Calculated properties

CFeV [P3m1, no. 156], P = 4 GPa by GGA-PBEsol -> magnetic moment per atom 0.25 μ_B/atom
MnS [I-4m2], -1% biaxial strain in the (001) plane by GGA-PBEsol -> magnetic moment per atom 0.00 μ_B/atom
C3Cr2N3Zr4 [P4mm, no. 99], ferromagnetically ordered by GGA-PBEsol -> magnetic moment per atom 0.39 μ_B/atom
NiO4SiZn [Pnma, no. 62] by r²SCAN -> magnetic moment per atom 0.00 μ_B/atom
MnPS3 (manganese phosphorus trisulfide), sheet by r²SCAN -> magnetic moment per atom 0.78 μ_B/atom
LaNbO7Ti2 [Cmcm, no. 63], same cell size and shape as LaY2NbO7 by GGA-PBE -> magnetic moment per atom 0.18 μ_B/atom
Cd3Mn2Te5 [R-3m, no. 166], ferromagnetically ordered by r²SCAN -> magnetic moment per atom 0.96 μ_B/atom
Sr2CuWO6 [I4/m] by AM05 -> magnetic moment per atom 0.07 μ_B/atom
NbReS2Se2 [P3m1, no. 156] by vdW-DF-C09 -> magnetic moment per atom 0.00 μ_B/atom
FeSn3Ti [Cmce, no. 64] by GGA-PBE -> magnetic moment per atom 0.43 μ_B/atom
Cr2FeO5 [Amm2, no. 38] by r²SCAN -> magnetic moment per atom 0.62 μ_B/atom
NaFeO2 (sodium ferrite) [C2/m, no. 12], +2% equibiaxial strain in (001) by r²SCAN -> magnetic moment per atom 0.00 μ_B/atom [experiment: unstrained NaFeO2 (R-3m): saturation moment per atom = 1.25 μB (in a saturating field, pulsed-field magnetization to 25 T)]